Computed values

- ordered Ge0.5Si0.5S2 (space group I-4), under uniaxial strain of +3.6% in the [110] direction: GW (G0W0@PBE) theoretical bandgap energy 3.94 eV
- CsSn (space group Cmcm): SevenNet-0 (machine-learned potential) heat of formation -0.35 eV per atom
- Fe6GaSn (space group P-6m2), antiferromagnetic order between adjacent (0001) planes: r²SCAN density of states within about 0.2 eV of the Fermi energy 0.874 states/eV per atom, spin polarization around the Fermi energy -9.47 %, maximum local spin moment 2.558 μB
- ordered Si0.5Ge0.5 (space group Imm2), -2.25% biaxial strain in (100), no Poisson relaxation: GFN1-xTB (tight binding) lowest q = 0 optical phonon frequency ν_opt (minus sign if imaginary) 73.01 cm-1
- bismuth(III) chloride, free-standing 2D crystal, uniaxial strain ε_yy = +0.8%, y in-plane and ⊥ shortest lattice vector: GGA-PBE EA 4.44 eV
- Ti3CoPd2Ge3 (space group Amm2): SevenNet-0 (machine-learned potential) heat of formation -0.71 eV per atom
- Pb3SeO6 (space group Cmcm), on the lattice of Pb3SO6: HSE06@PBE theoretical bandgap energy 2.96 eV
- LaCuSbO (space group P4/nmm): GGA-PBE density ρ 6.769 g/cm3, average nearest-neighbor distance 2.511 Å, unit-cell edge length a 4.087 Å, c 9.991 Å, mean bond length between the Cu site and its 8 nearest neighbours 2.766 Å
- WMo2ReS8 (space group P-6m2): DFT-LDA (remark: doubtful: it includes the strain energy of another functional's geometry) heat of formation -1.01 eV per atom
- Ge4SSe2Te (space group Pm), -1% uniaxial strain along [010]: rev-vdW-DF2 maximum first-shell bond length around selenium 2.609 Å, mean strain normal to the load axis 0.405 %
- α-PbO2-type magnesium dihydride, (001) in-plane biaxial strain of -1%: TPSS hole effective mass (harmonic mean over directions) 1.325 m0
- BAlAsSb (space group R3m): PBE+D3 bulk modulus 77 GPa
- ordered WS1.25Se0.75 (space group Pm), ordered, space group Pm, 35% unlike pairs: r2SCAN0 theoretical bandgap energy 2.16 eV
- ZrO2 (space group P42/nmc), -1% biaxial strain in the (001) plane: MACE-MPA-0 (machine-learned potential) average volume per atom 11.6 Å3/atom; vs experiment: unstrained ZrO2 (P42/nmc): volume = 11.16 Å³/atom (diffraction)
- ordered PbZr0.5Ti0.5O3 (space group Pmm2), (100) in-plane biaxial strain of -2.25%: GGA-PBE maximum first-shell bond length around lead 2.647 Å, ε_zz (z normal to the (100) plane) 1.792 %
- MnCoAgGe (space group F-43m): AM05 average volume per atom 13.4 Å3/atom
- GeP2Te4 (space group I-4m2), P = 4 GPa: DFT-LDA average volume per atom 23.6 Å3/atom
- MgZnGeSb2 (space group P-6m2), P = 1.5 GPa: DFT-LDA density of states within about 0.2 eV of the Fermi energy 0.372 states/eV per atom
- RbIn3Se2 (space group P-3m1), lattice fixed to that of RbAu3Se2: GGA-PBEsol average nearest-neighbor distance 3.154 Å, mean bond length between the In site and its 2 nearest neighbours 3.024 Å
- Gd3Ni6Si4P2 (space group Immm): PBE+U average volume per atom 14.9 Å3/atom
- AlBiO4 (space group P3221): SevenNet-l3i5 (machine-learned potential) average volume per atom 16.4 Å3/atom
- ordered Hf0.5Zr0.5NbO4 (space group C222): GGA-PBEsol (remark: doubtful) density of states within about 0.4 eV of the Fermi energy 0.515 states/eV per atom
- ScAl2BSb4 (space group P3m1): GGA-PBE heat of formation 0.08 eV per atom
- fcc zirconium: EAM (force field) E − E_bcc -21.22 meV/atom